Calculated properties

Measurements on Cl1 Cs1 O3 (R3m) find a refractive index of 1.508 (powder, at 589 nm, along c, grain immersion in white light). We ran HSE06+BSE on monoclinic Cl1 Cs1 O3 (P21/m) and found that its binding energy E_b of the lowest-energy direct exciton is 3.557 eV, its excitation energy of the lowest-lying bright excitonic state is 4.485 eV and its 589 nm refractive index with excitonic contributions included is 1.607.
We ran HSE06+BSE on trigonal Ba2 Br1 Cl1 H2 O2 (P3m1) (in the Sr2H2O2ClBr lattice) and found that its binding energy E_b of the lowest-energy direct exciton is 0.895 eV and its 589 nm refractive index with excitonic contributions included is 1.917.
We ran HSE06+BSE on orthorhombic calcium hafnate (Cmcm) and found that its binding energy E_b of the lowest-energy direct exciton is 0.549 eV and its 589 nm refractive index with excitonic contributions included is 2.045.
In experiments on Li2O (Fm-3m), the refractive index is 1.644 (at 589 nm, handbook value). When α-lithium oxide is calculated with HSE06+BSE, the binding energy E_b of the lowest-energy direct exciton is 0.968 eV, the excitation energy of the lowest-lying bright excitonic state is 6.205 eV and the 589 nm refractive index with excitonic contributions included is 1.811.